Calculated properties

compound	symmetry	case	observed	functional	remark	result
Au8Ag3	#12	under biaxial strain of -1.5% in the (001) plane	-	EAM (force field)	-	cell volume per atom 16.7 Å3/atom
Y3Co7Ir2	#166	-	-	PBEsol+DMFT	-	maximum PM-phase persistent d-shell moment 0.586 Bohr magnetons; largest instantaneous d-electron local moment 1.532 Bohr magnetons; m*/m_band 1.580
Ba2IrO4	I4/mmm	-	-	SevenNet-l3i5 (machine-learned potential)	-	GH 46.14 GPa; E_VRH 121.3 GPa; elastic constant C11 187.2 GPa; elastic constant C12 71.70 GPa; elastic constant C13 72.67 GPa; elastic constant C33 175.4 GPa
C10F8	P21/c	-	volume 11.76 Å³/atom (100 K, diffraction)	HSE06+D3	-	cell volume per atom 12.4 Å3/atom
Cr5Ga2C3	R-3m	-	-	DFT (PBEsol)	-	cell volume per atom 10.3 Å3/atom
KGaBr6	#1	using the RbGaBr6 cell parameters	-	r2SCAN meta-GGA	-	bulk modulus B 5 GPa
LaZnHfAs3	#11	uniaxially strained by +2.4% along [001]	-	r2SCAN meta-GGA	-	DOS within ~0.4 eV of EF 0.109 states/eV per atom; strain energy 3.305 meV atom⁻¹; uniaxial stress (+ tensile, − compressive) 1.762 GPa
C10H14O4Pt	#2	-	-	DFT-LDA	doubtful	effective mass of electrons 2.47 m_e
Pt2Ni3Pb4	P3m1	at 9 GPa	-	PET-OMat-S (machine-learned potential)	-	cell volume per atom 18.2 Å3/atom
ordered Ta0.625Nb0.375N	#38	-	-	MACE-MPA-0 (machine-learned potential)	-	bulk modulus B 350 GPa
Rb2K2MgBi2	#166	-	-	DFT (PBEsol)	-	theoretical bandgap energy 0.21 eV
LiInGeS4	#82	-	-	HSE06 hybrid DFT	doubtful	hole conductivity effective mass (directional harmonic mean) 1.101 m_e